Computed values

ordered SnS$_{0.2}$Se$_{0.2}$Te$_{0.6}$ [Cm]
functional: PET-MAD-S 1.6 (machine-learned potential)
volume: 30.5 A^3/atom

tetragonal copper mercury iodide
functional: DFT-PBEsol
volume: 31.7 A^3/atom
observed: volume = 32.45 Å³/atom (diffraction)

4Hb-tantalum(IV) sulfide, biaxially strained by +0.5% in the (0001) plane
functional: HSE06+D3(BJ)
volume: 18.0 A^3/atom
observed: unstrained TaS2 (Fmm2): volume = 35.06 Å³/atom (diffraction)

Zr$_{2}$CdN [Cmcm]
functional: OFR2
volume: 16.7 A^3/atom